- K2TaVO6 (Amm2): GLLB-SC computed electronic band gap 3.59 eV
- ordered W0.5Mo0.5O3 (P2_1/m): r²SCAN computed electronic band gap 1.43 eV
- CoRh (R-3m), P = 1.5 GPa: LDA computed electronic band gap 0.00 eV
- Al4AsGaP4 (R3m), P = 6 GPa: HSE06+D3(BJ) computed electronic band gap 1.95 eV
- cubic strontium tin oxide (Pm-3m): GW (G0W0 from LDA) computed electronic band gap 3.22 eV; vs lab value: SrSnO3 (orthorhombic perovskite, Pnma): band gap 4.27 eV (indirect)
- BiBr6Sb, 2D form: HSE06 computed electronic band gap 3.30 eV
- La2O6RuSb (Fm-3m): r²SCAN computed electronic band gap 0.00 eV
- ordered Ge0.5Si2.5N4 (I-4), +3% biaxial strain in (001), no Poisson relaxation: GFN1-xTB (tight binding) computed electronic band gap 4.07 eV
- W2MoO9 (Cmmm): PBEsol computed electronic band gap 0.27 eV
- MnNiP (P-62m), +1.6% equibiaxial strain in (11-20): PBEsol computed electronic band gap 0.00 eV
- CuOSbSe (R3m), P = 8 GPa: GW (G0W0 from PBE) computed electronic band gap 0.63 eV
- wurtzite CdS (P63mc): PBEsol computed electronic band gap 1.09 eV; vs lab value: band gap 2.4 eV (295 K)
- MgTe3Zn2 (P6_3mc), in the unit cell of CdZn2Te3: HSE06@PBE computed electronic band gap 2.22 eV
- SrZrO3 (Pm-3m), on the lattice of SrTiO3: r2SCAN0 computed electronic band gap 6.42 eV
- MnTe (manganese monotelluride) (Cmc2_1), ε_[010] = -0.75%, uniaxial: HSEsol computed electronic band gap 2.94 eV; vs lab value: unstrained MnTe (P63/mmc): band gap 1.3 eV (approximate)
- C4MoNbTa2 (C2/m), +1.5% biaxial strain in (100), no Poisson relaxation: TPSS computed electronic band gap 0.00 eV
- Ba2ZrTiO6 (P4/mmm), -2% uniaxial strain along [001]: r²SCAN computed electronic band gap 2.70 eV; vs lab value: unstrained Ba2ZrTiO6 (alloy, Pm-3m): band gap 3.3 eV (diffuse reflectance)
- monoclinic indium digermanate, P = 2.5 GPa: revPBE+D3(BJ) computed electronic band gap 1.98 eV; vs lab value: In2Ge2O7 (C2/m) at ambient pressure: band gap 4.43 eV
- ordered In0.75Ga0.25Se (P3m1): PBE0 computed electronic band gap 1.80 eV
- NaHS (sodium sulfhydrate) (P2_1/m), shear strain of +3.6% between the [001] and [010] directions: LDA computed electronic band gap 3.16 eV
- bilayer Ruddlesden-Popper Mo2O7Sr3, +2% equibiaxial strain in (001): WC computed electronic band gap 0.00 eV
- TaVO5 (Pm), on the lattice of TaNbO5: PBEsol computed electronic band gap 0.50 eV
- La3NbO7 (Cmcm), +1% equibiaxial strain in (001): PBEsol computed electronic band gap 2.91 eV; vs lab value: unstrained La3NbO7 (phase not stated): band gap 3.9 eV (powder)
- Ba4HfO6 (R-3c), ε_[0001] = +0.5%, uniaxial: PBE computed electronic band gap 3.07 eV